Computed values

Compound & Symmetry & Case & Method & Remark & Result & experiment \\
\hline
Ca$_{6}$AuAg & I4/mmm, no. 139 & (1 0 0)-oriented surface, 10.4 Å thin film & PBEsol & - & work function 2.87 eV & - \\
CuZn$_{8}$ & I4/mmm, no. 139 & - & MS-PBEl & - & density of states within about 0.4 eV of the Fermi level 0.303 states/eV per atom & - \\
K$_{2}$CaBr$_{4}$ & - & film, in (100) orientation,, roughly 12 angstroms thick, using the ordered phase's crystallographic axes, outermost bromine atoms replaced by iodine & PBEsol & - & electron affinity 1.94 eV & - \\
LaAgSeTe & R-3m, no. 166 & - & r²SCAN+rVV10 & - & hole mass (harmonic mean over directions) 0.722 m_e & - \\
Y5SnSe4 & I4/m & (100) surface, 9.2 Å film & PBEsol & - & work function 3.06 eV & - \\
Fe$_{4}$CoAl$_{2}$ & R-3m, no. 166 & - & PBEsol+SOC & - & density of states within about 0.2 eV of the Fermi level 0.880 states/eV per atom; largest spin moment on one atom 2.044 μB; largest orbital moment on one atom, in size 0.045 μB & - \\
Pt$_{3}$Pd$_{4}$Au & C2/m, no. 12 & - & r²SCAN & - & lattice constant a 8.829 Å; lattice constant b 3.932 Å; lattice constant c 7.904 Å & - \\
orthorhombic Cu2ZnGeS2Se2 & Fmm2, orthorhombic & neutral Ge vacancy defect, 32-atom supercell, referenced to the pure elements & r²SCAN+rVV10 & - & defect formation energy 2.71 eV & - \\
Sc$_{3}$AsS$_{2}$ & Immm, no. 71 & neutral As$_{\mathrm{i}}$, 30-site supercell & LDA & - & density of states within about 0.4 eV of the Fermi level 0.425 states/eV per atom & - \\
Ta$_{5}$Mo$_{4}$Ni & P4/mmm, no. 123 & (1 0 1)-oriented surface, 9.4 Å thin film & HSE12s & - & density of states within about 0.2 eV of the Fermi level 0.735 states/eV per atom & - \\
AuIn$_{2}$Sn$_{2}$Sb & R-3m, no. 166 & neutral Sn$_{\mathrm{i}}$, 24-site supercell & PBEsol & doubtful: the cell, or its vacuum, may be too small for this result & largest shift of a host atom 2.957 Å & - \\
Mg2GaAl3O8 & R3m & neutral Mg vacancy (6-fold site), 56-atom cell & PBEsol & - & calculated widest gap near the Fermi level 3.108 eV; calculated gap between filled and empty levels 0.076 eV & - \\
ZrIrPdAl & F-43m & (110) surface, 9.0 Å film & r²SCAN & - & mean distance to the nearest neighbour 2.654 Å; distance between the film's outermost nuclei 6.953 Å; shortest distance between two atoms 2.556 Å & - \\
TaIr & Pmma, no. 51 & Mo$_{\mathrm{Ir}}$ (site 2 of 2), 1 out of 12 & r²SCAN & doubtful: the cell, or its vacuum, may be too small for this result & substitution energy 1.49 eV & - \\
tungstenite (WS$_{2}$) & P6$_{3}$/mmc, no. 194 & ultrathin sheet, thickness 1 layer & HSE06@PBE & - & calculated band gap 2.35 eV & WS2 (2H monolayer, P63/mmc): optical gap = 2.02 eV (monolayer, film, 80 K, photoluminescence) \\
La$_{2}$Ir$_{2}$Cu & Immm, no. 71 & (1 0 0)-oriented surface, 6.4 Å thin film & r²SCAN & - & surface energy 1.21 J/m² & - \\